DFT results

Crystal; Symmetry; System; Method; Remark; Result; observed
HfCuSi; P6_3/mmc, No. 194; -; HSE06 hybrid DFT; -; electronic density of states near the Fermi level (within about 0.2 eV) 0.277 states/eV per atom; -
K2CaPbI6; Fm-3m, No. 225; with the lattice vectors of K2CaPbBr6; r2SCAN meta-GGA; -; calculated lowest direct band-gap energy E_dir 3.495 eV; -
TaRhCoZn; I-4m2, No. 119; -; r2SCAN meta-GGA; -; "electronic density of states near the Fermi level (within about 0.2 eV) 0.340 states/eV per atom; average Fermi velocity 5.489 10⁵ m/s"; -
Cd3HgS3Se; P4/mmm, No. 123; -; PET-MAD-S 1.6 (machine-learned potential); -; bulk modulus B 74 GPa; -
VRh2; I4/mmm, No. 139; -; MACE-MPA-0 (machine-learned potential); -; E_form -0.3 eV per atom; -
TiPt2Al; P4/mmm, No. 123; under biaxial strain of -2% in the (001) plane; rev-vdW-DF2; -; minimum optical phonon frequency ω_min at the Γ point (imaginary modes negative) 76.43 1/cm; -
Sr2FeTaO6; P4/mmm, No. 123; -; LDA (VWN); -; net magnetization 0.4 Bohr magnetons per atom; -
Sr3Cd2O5; Immm, No. 71; -; MACE-MPA-0 (machine-learned potential); without LO-TO splitting; highest-frequency Γ mode without LO–TO splitting 551 1/cm; -
NiWO4; P2/c; at 4 GPa; HSE06 hybrid DFT; -; net magnetization 0.3 Bohr magnetons per atom; -
RuCuAl; Imma, No. 74; ε_[001] = -0.5%, uniaxial; DFT (PBEsol); -; volume 13 Å³/atom; -
CuInSe2; R-3m, No. 166; -; PBEsol+SOC; -; "electronic density of states near the Fermi level (within about 0.2 eV) 0.488 states/eV per atom; average Fermi velocity 4.577 10⁵ m/s"; -
SrRhCoSnSi; Imm2, No. 44; -; TM; -; volume 19 Å³/atom; -
HfFeH; Pmma, No. 51; -; SevenNet-l3i5 (machine-learned potential); -; E_form -0.4 eV per atom; -
Mn3CP; Cmcm, No. 63; -; SevenNet-l3i5 (machine-learned potential); doubtful: it relaxed to a cell whose proportions differ from the given one's by over 8%; volume 10 Å³/atom; -
ordered Ga0.875Al0.125S; P3m1, No. 156; -; rSCAN; doubtful: it includes the strain energy of another functional's geometry; E_form -0.8 eV per atom; -
Sc6SnGeN; F-43m, No. 216; -; r2SCAN meta-GGA; -; electronic density of states near the Fermi level (within about 0.2 eV) 0.971 states/eV per atom; -
ordered Ba0.5Ca0.5O; P4/mmm, No. 123; -; r²SCAN+rVV10; -; volume 18 Å³/atom; -
BeZnPb2As4; Ama2; -; DFT (PBEsol); -; ΔE relative to the I-42m configuration 11.04 meV/atom; -
Ag3AsS4; Pmn2_1, No. 31; under biaxial strain of +2% in the (100) plane; PET-OMat-S (machine-learned potential); -; volume 24 Å³/atom; unstrained Ag3AsS4 (Pmn21): volume = 22.33 Å³/atom (diffraction)
Co2SbAsO6; Cmcm, No. 63; -; PBE+U; -; volume 14 Å³/atom; -
L12 Fe3Ga; -; -; SevenNet-0 (machine-learned potential); -; E_form -0.2 eV per atom; -
PbCdSe2; Pmmn, No. 59; -; DFT-LDA; doubtful: the gap is so narrow that the bands may be inverted; hole effective mass (harmonic mean over directions) 0.147 m_0; -
Sn2CoNi9; P4/mmm, No. 123; -; MACE-MPA-0 (machine-learned potential); -; E_form -0.1 eV per atom; -
ordered Zr0.5Ti0.5N; C2/m, No. 12; ε_[100] = -1.5%, uniaxial; PET-OMat-S (machine-learned potential); -; volume 11 Å³/atom; -
Ti2Cr2C3N; R-3m, No. 166; -; AM05; -; electronic density of states near the Fermi level (within about 0.2 eV) 0.466 states/eV per atom; -
Ag3NbO4; I-42m, No. 121; -; r2SCAN meta-GGA; -; conduction-band effective mass 0.57 m_0; -
As; Imma, No. 74; -; rev-vdW-DF2; -; "mass per unit volume 5.732 g/cm³; average nearest-neighbour interatomic distance 2.520 Å; unit-cell parameter a 3.763 Å; b 5.513 Å; unit cell dimension c 4.185 Å; mean distance between the arsenic site and the 3 closest atoms 2.609 Å"; As (metallic, trigonal, R-3m): density = 5.727 g/cm³
C8H6N2O2Te4; P-1; -; r²SCAN+D3(BJ)-ATM; -; calculated band-gap energy 0.0 eV; -
CuO; Cmce, No. 64; with the lattice vectors of SnO; r²SCAN+rVV10; -; "electronic density of states near the Fermi level (within about 0.4 eV) 0.684 states/eV per atom; degree of spin polarisation around EF -87.16 %; largest atomic spin magnetic moment 0.534 μ_B"; unstrained CuO (phase not stated): ordered moment = 0.68 μB (for Cu, very low temperature)
SnMo2Se8; P-3m1; -; OFR2; doubtful: it includes the strain energy of another functional's geometry; E_form 0.0 eV per atom; -
Mn2HfZr2S8; C2/m, No. 12; -; HSE06 hybrid DFT; -; net magnetization 0.8 Bohr magnetons per atom; -
Na2CuBr4; Cmmm; -; PBEsol+SOC; -; net magnetization 0.1 Bohr magnetons per atom; -